DFT results

In experiments on Sb2SeTe2 (alloy, R-3m), the band gap is 0.24 eV (300 K, infrared transmission). HSEsol predicts that Sb2SeTe2 [P21/m] has a computed band gap of 0.54 eV.
PET-OMat-S (machine-learned potential) predicts that a (110) slab of CoNi3B2 (cobalt nickel boride) [Fmm2] (5.4 Å thick layer) has a surface energy of 2.41 J/m2.
DFT (PBEsol) gives the (0001) 4H-Ag surface (4.7 Å thick layer) a mean distance to the nearest neighbour of 2.872 Å, a distance between the film's outermost nuclei of 2.353 Å and a shortest distance between two atoms of 2.872 Å.
DFT (PBEsol) predicts that the (100) D022 Pt3V surface [I4/mmm] (7.7 Å thick layer) has a surface energy of 2.61 J/m2.
DFT (PBE) predicts that an In atom occupying a Hf lattice site (In_Hf) in HfSnO4 (hafnium tin oxide) [Cmmm] (doped at 1 in 4, biaxially strained by -0.8% in the (010) plane (tetragonal {110})) (remark: doubtful: it includes the strain energy of another functional's geometry) has a substitution energy of 7.79 eV.
r2SCAN meta-GGA gives Sb substituting for Si (site 2 of 2) in CoNiSi2 [Pmn21] (under -1.5% of biaxial strain in the (100) plane (on the ordered crystal's own axes), 12.5% Sb) a density of states within about 0.4 eV of the Fermi level of 0.290 states/eV per atom.
r2SCAN meta-GGA gives WMoCuAl5 [P4/mmm] a density of states within about 0.4 eV of the Fermi level of 0.117 states/eV per atom.
DFT (PBE) gives MnCdV2O7 (manganese cadmium vanadium oxide) [C2] (remark: doubtful) a lattice constant b of 8.822 Å.
DFT-LDA gives the neutral Li interstitial (Li_i) in 1T-SnS2 (supercell size: 27 atoms, chemical potential limit: S-rich) (remark: doubtful: it includes the strain energy of another functional's geometry) a formation energy of -1.86 eV.
DFT (PBEsol) gives MgHg4Te5 (magnesium mercury telluride) [I-4m2] a lattice constant a of 4.612 Å, a lattice constant c of 32.30 Å, a density of 7.078 g/cm³, a mean distance to the nearest neighbour of 2.811 Å and a shortest distance between two atoms of 2.789 Å.
DFT-LDA gives a (100) slab of NiSn intermetallic [Pnma] (8.8 Å thick layer) (remark: doubtful) a density of states within about 0.2 eV of the Fermi level of 0.650 states/eV per atom.
DFT (PBEsol) gives the (11-20) GaInAsSb surface [R3m] (8.8 Å thick layer) an ionization energy of 4.72 eV.
Experiment gives TiSi2 (Fddd) a volume of 14.14 Å³/atom (diffraction). PET-OMat-S (machine-learned potential) gives C49 TiSi2 [Cmcm] a volume of 14.4 Å³/atom.
DFT (PBEsol) predicts that a (11-20) slab of ZrN (zirconium nitride) [P63/mmc] (11.1 Å thick layer) has a density of states within about 0.2 eV of the Fermi level of 0.560 states/eV per atom.
DFT-LDA gives an atomically thin sheet of Mo2S3Se [P21/m] (3-layer) (remark: doubtful) a mean electron effective mass of 0.62 m_e.
PET-MAD-S 1.6 (machine-learned potential) gives HgZn3Cd2Mg2Te8 [Cm] a formation energy of -0.66 eV/atom.
RPBE gives a slab cut parallel to the (110) plane of VPtSi (vanadium platinum silicide) (≈8-Å-thick layer with the outermost Si substituted by Pb, indices in the ordered crystal's lattice basis) an ionization energy of 4.23 eV.
r2SCAN+D3(BJ) gives an atomically thin sheet of Sn3Se4S2 [P-1] (1 monolayer) an ionization energy of 6.54 eV.
HSE06@PBE predicts that CaLiAs (calcium lithium arsenide) [P-62m] has a computed band gap of 2.16 eV.
DFT (PBEsol) predicts that a slab cut parallel to the (001) plane of NiSi (nickel silicide) (≈8 Å thick, Ni → Pd substitution at the outermost Ni sites) has a density of states within about 0.2 eV of the Fermi level of 0.416 states/eV per atom.
When Cu3LaBa2O7 (Pmmm) is measured, a = 3.923, c = 11.782 Å (La-123 structure, X-ray diffraction, on the paper's own axes). DFT (PBEsol) gives orthorhombic Cu3LaBa2O7 a lattice constant a of 3.863 Å, a lattice constant b of 3.907 Å and a lattice constant c of 11.66 Å.
DFT (PBEsol) gives a Sc atom occupying a Ca lattice site (Sc_Ca) in CaPdF6 (calcium palladium fluoride) [R-3] (1/4 substitution) a lattice constant a of 5.220 Å, a lattice constant c of 14.42 Å, a mean distance from the doped site to its 6 nearest neighbours of 2.032 Å and a change in volume per atom of -1.002 %.
PET-MAD-S 1.6 (machine-learned potential) gives Pt2GeSi [P21] (remark: doubtful; without LO-TO splitting) a highest zone-center phonon frequency of 371 cm-1.
DFT-LDA predicts that the (110) B1 LiH surface (11.4 Å thick layer) has an electron affinity of 1.73 eV.
GFN1-xTB (tight binding) predicts that a neutral vacancy on the S sublattice (V_S) (site 4 of 4) in NbWMo2S8 (niobium tungsten molybdenum sulfide) [Pmm2] (simulation box of 24 atoms) has a density of states within about 0.4 eV of the Fermi level of 0.198 states/eV per atom.
Stillinger-Weber (force field) predicts that CdZnS2 (cadmium zinc sulfide) [R3m] has a volume of 22.1 Å³/atom.
SCAN predicts that a Bi atom occupying a Sn lattice site (Bi_Sn) in TiSn3S8 (titanium tin sulfide) [R-3m] (1/6 substitution) has a computed widest gap near the Fermi level of 0.423 eV and a computed gap between filled and empty levels of 0.000 eV.
r2SCAN meta-GGA predicts that the (010) PbSiGe2 surface [Cm] (8.4 Å thick layer) (remark: doubtful) has a density of states within about 0.2 eV of the Fermi level of 0.149 states/eV per atom.
In experiments on K2PtCl6 (Fm-3m), the volume is 25.69 Å³/atom (293 K, diffraction). DFT (PBE) predicts that antifluorite K2PtCl6 [Fm-3m] has a volume of 27.6 Å³/atom.
r2SCAN+rVV10 gives a neutral Si vacancy (next to 3 Nb, 9 Si and 2 Zr) in ZrNb2TaSi8 [C222] (36-atom cell, from the pure elements) (remark: doubtful: it includes the strain energy of another functional's geometry) a formation energy of 1.94 eV.
DFT (PBE) gives the (100) tetragonal PdBi2 surface (8.4 Å thick layer) a density of states within about 0.2 eV of the Fermi level of 0.518 states/eV per atom.
r2SCAN meta-GGA predicts that the (111) surface of L12 Pd3Sn [Pm-3m] (9.2 Å film) has a mean distance to the nearest neighbour of 2.794 Å, a distance between the film's outermost nuclei of 6.928 Å and a shortest distance between two atoms of 2.774 Å.